First-principles data

Q: What does DFT-r2SCAN give for AlB [R3m]?
A: The unit-cell parameter a is 2.997 Å, the unit-cell edge length c is 17.12 Å, the density is 2.827 g cm⁻³ and the mean nearest-neighbour (NN) spacing is 1.956 Å.

Q: What does DFT-r2SCAN give for zincblende MgTe?
A: The unit-cell parameter a is 6.460 Å, the density is 3.742 g cm⁻³, the mean nearest-neighbour (NN) spacing is 2.797 Å and the average bond length from Mg to its 4 closest atoms is 2.797 Å.
Measurements on it find a = 6.42 Å (zincblende). Measurements on MgTe (phase not stated) find a density of 3.86 g/cm³.

Task: estimate the DFT-r2SCAN result for W₂IrNi [Pmmm, No. 47].
Answer: unit-cell parameter a 2.719 Å, cell parameter along the b axis 3.879 Å, unit-cell edge length c 5.339 Å, density 18.24 g cm⁻³, mean nearest-neighbour (NN) spacing 2.642 Å and average bond length from W to its 12 closest atoms 2.711 Å

Q: What does DFT-r2SCAN give for marcasite-type RuAs₂ [Pnnm, No. 58] (+1% uniaxial strain parallel to [001])?
A: The unit-cell parameter a is 5.418 Å, the cell parameter along the b axis is 6.201 Å, the unit-cell edge length c is 3.031 Å, the density is 8.183 g cm⁻³, the mean nearest-neighbour (NN) spacing is 2.456 Å and the shortest As nearest-neighbour distance is 2.456 Å.
In the lab, RuAs2 (Pnnm) shows a = 5.428, b = 6.183, c = 2.969 Å (diffraction, on the paper's own axes). In the lab, unstrained RuAs2 (loellingite, Pnnm) shows a density of 8.364 g/cm³ (298 K).

Task: estimate the DFT-r2SCAN result for InAl₂N₃ [P3̄m1, No. 164].
Answer: unit-cell parameter a 3.001 Å, unit-cell edge length c 7.454 Å, density 6.021 g cm⁻³, mean nearest-neighbour (NN) spacing 2.096 Å, shortest In nearest-neighbour distance 2.268 Å and distance from indium to the furthest atom in its first coordination sphere 2.268 Å

Q: What does DFT-HSE06 give for Na₃TaSe₃S [Cm, No. 8]?
A: The unit-cell parameter a is 8.983 Å, the cell parameter along the b axis is 9.165 Å, the unit-cell edge length c is 7.501 Å, the density is 3.424 g cm⁻³, the mean nearest-neighbour (NN) spacing is 2.514 Å and the conventional-cell β is 125.4 deg.

Q: What does DFT-HSE06 give for Lu₃CuO₆ [P1̄, No. 2]?
A: The unit-cell parameter a is 3.473 Å, the cell parameter along the b axis is 5.320 Å, the unit-cell edge length c is 6.804 Å, the density is 9.252 g cm⁻³ and the mean nearest-neighbour (NN) spacing is 2.006 Å.

Q: What does DFT-HSE06 give for CdHgZn₂Se₄ [Cm, No. 8] (-2% uniaxial strain parallel to [100])?
A: The unit-cell parameter a is 15.18 Å, the cell parameter along the b axis is 4.201 Å, the unit-cell edge length c is 7.267 Å, the density is 6.090 g cm⁻³, the mean nearest-neighbour (NN) spacing is 2.516 Å and the shortest Cd nearest-neighbour distance is 2.630 Å.